Simulation summary

compound, symmetry, system, method, remark, magnetic moment per atom [μB per atom], expt.
Co9AgCu2, P-1, -, HSE, -, 1.50, -
Sc2CoIn, P4/mmm, -, HISS, doubtful, 0.27, -
monoclinic RuAlO4, "P21/c, #14", -, GGA-PBEsol, -, 0.11, -
tetragonal U2O2Te, "I4/mmm, #139", -, PBEsol+SOC, -, 1.02, -
monoclinic MnBPb, "P21/m, #11", -, GGA-PBEsol, -, 0.74, -
monoclinic FeCo3Pt, "P21/m, #11", -, mBEEF, -, 1.78, -
rhombohedral Co4Ag3, "R-3m, #166", in the Co4Cu3 lattice, r²SCAN, -, 0.97, -
orthorhombic Co2Pt2NiAl5, "Amm2, #38", +1.2% strain applied along the [010] axis, HSE, -, 0.24, -
Ba2CoCuN2, Pmmm, -, vdW-DF2, -, 0.00, -
orthorhombic Mn5CoSn6, "Immm, #71", -, BEEF-vdW, -, 0.94, -
hexagonal UCuGa, "P63/mmc, #194", -, r²SCAN, -, 1.00, -
L10 NiFe, -, -, LAK, not the ground state; doubtful: it relaxed to a cell whose proportions differ from the given one's by over 8%, 0.00, "Fe0.5Ni0.5 (alloy, Fm-3m): saturation moment per atom = 1.56 μB (single crystal, 300 K, disordered, volume magnetization)"
TbPtAs, F-43m, -, BEEF-vdW, -, 1.97, -
L10 CoPt, -, +1% strain applied along the [001] axis, r²SCAN, -, 1.22, unstrained CoPt (P4/mmm): net moment = 1.2 μB/atom
alpha-oxygen (O), -, pressure: 4.5 GPa, r²SCAN+D3(BJ), -, 1.00, -
tetragonal Pt5Ni4Ag, "P4/mmm, #123", -, BEEF-vdW, -, 0.42, -